First-principles data

HSE06 predicts that tetragonal HgNaS4Sb in I-4, No. 82 has a calculated energy band gap of 2.68 eV.
r2SCAN+D3(BJ) gives Sc2SiGeSe6 in R3 (-4.5% biaxial strain in the (0001) plane) an a-axis lattice constant of 6.232 Å, a lattice parameter c of 20.47 Å, a ρ_calc of 4.808 g/cc, a mean distance to the closest neighbouring atom of 2.369 Å, a shortest Sc–X distance (X in the first shell) of 2.684 Å and a distance from Sc to its farthest first-shell neighbor of 2.717 Å.
HSE12s+SOC gives cubic Cs2F6PRb in Fm-3m, No. 225 (lattice fixed to that of Cs2RbAsF6) a calculated minimum direct energy gap of 5.254 eV.
LDA predicts that cubic yttrium indium nitride (YIn3N4) in P-43m, No. 215 (remark: doubtful: the k-mesh, or the interpolation on it, may be too coarse) has a one-third of the trace of the high-frequency dielectric tensor of 8.285.
Stillinger-Weber (force field) predicts that Hg4Zn3Se2Te5 in R3m (+0.8% biaxial strain in the (11-20) plane) has a volume per atom of 29.8 Å^3/atom.
LDA gives cubic Ge5N8Sn in F-43m, No. 216 (+1.6% biaxial strain in (001), no Poisson relaxation) a calculated minimum direct energy gap of 1.875 eV.
PBEsol predicts that orthorhombic potassium platinum sulfide (K2PtS2) in Cmc21, No. 36 has a calculated energy band gap of 1.23 eV.
r2SCAN+D3(BJ) predicts that monoclinic barium cadmium tin oxide (BaCd3Sn2O8) in Pm, No. 6 has a calculated energy band gap of 1.52 eV.
EAM (force field) predicts that hexagonal Ti-Al compound Ti2Al in P-62m, No. 189 has a lowest optical phonon frequency at Γ (imaginary shown as negative) of 99.97 cm^-1.
PBEsol predicts that monoclinic cesium sodium lithium fluoride (Cs2Na3LiF6) in C2, No. 5 has a lowest optical phonon frequency at Γ (imaginary shown as negative) of 27.76 cm^-1, a one-third of the trace of the high-frequency dielectric tensor of 2.218 and an isotropically averaged refractive index n(λ → ∞) of 1.489.
MACE-MPA-0+D3(BJ) (machine-learned potential) predicts that orthorhombic AgInSTe in I212121, No. 24 has a heat of formation of -0.32 eV/atom.
r2SCAN gives tetragonal titanium vanadium silicide (Ti2VSi2) in P4/mbm, No. 127 (+1% uniaxial strain parallel to [110]) an a-axis lattice constant of 6.475 Å, a lattice parameter c of 3.458 Å, a ρ_calc of 4.647 g/cc, a mean distance to the closest neighbouring atom of 2.457 Å, a shortest Ti–X distance (X in the first shell) of 2.502 Å and a distance from Ti to its farthest first-shell neighbor of 2.627 Å.
PBEsol predicts that wurtzite AsB in P63mc, No. 186 has an orientation-averaged phonon thermal conductivity at 300 K of 927.1 W/m-K, a lattice thermal conductivity perpendicular to the c axis at 300 K of 989.6 W/m-K, a κL along the c axis at 300 K of 802.2 W/m-K and an isotropic average of the lattice thermal conductivity tensor at 300 K in the absence of isotopic disorder of 1052 W/m-K. Experiment gives AsB (F-43m) a thermal conductivity of 1320 W/(m K) (295 K). Experiment gives AsB (cubic, F-43m) a thermal conductivity of 1300 W/(m K). Experiment gives AsB (zincblende, F-43m) a thermal conductivity of 1300 W/(m K) (single crystal, 298 K).
rev-vdW-DF2 predicts that monoclinic AsH in Cm, No. 8 (remark: doubtful) has a mean distance to the closest neighbouring atom of 1.538 Å, an a-axis lattice constant of 7.753 Å, a unit-cell parameter b of 3.702 Å, a lattice parameter c of 4.579 Å and a mean first-shell distance at the As site of 1.538 Å.
HISS predicts that CsClF6 in R-3m has a volume per atom of 18.9 Å^3/atom.
PBEsol gives monoclinic CdHg3SSeTe2 in Cm, No. 8 a polycrystalline shear wave velocity of 1.319 km/s and a Debye temperature ΘD from the average sound velocity of 141.8 K.
HSE06 gives Ti2TaGe in Fm-3m (on the lattice of Ti2TaSn) a N(E) within ~0.2 eV of EF of 0.652 states/eV per atom and an average electron speed at the Fermi level of 3.805 10⁵ m/s.
HSE06 gives CsLiSO4 in F-43m a calculated minimum direct energy gap of 7.104 eV.
PBEsol predicts that monoclinic BS3Sc in C2/m, No. 12 has a lowest optical phonon frequency at Γ (imaginary shown as negative) of 120.7 cm^-1.
PBEsol predicts that monoclinic calcium hafnium zirconium nitride (Ca3Hf2ZrN6) in C2/m, No. 12 has a bulk modulus of 178 GPa.
LDA predicts that AgCuF6 in P312 has a magnetic moment of 0.00 μB/atom.
MACE-MPA-0+D3(BJ) (machine-learned potential) predicts that orthorhombic O8PbSiSn5 in Imm2, No. 44 (remark: doubtful: the cell and its end members may not have kept one structure) has a mixing enthalpy with respect to F-43m Sn6SiO8 and F-43m Pb6SiO8 of -5.737 meV per atom.
PET-OMat-S (machine-learned potential) predicts that ZrPdCu4 in F-43m (remark: without LO-TO splitting) has a top zone-centre optical mode of 331 cm^-1.
PBEsol predicts that Pd2AgSb in Fm-3m (remark: without LO-TO splitting) has a top zone-centre optical mode of 159 cm^-1.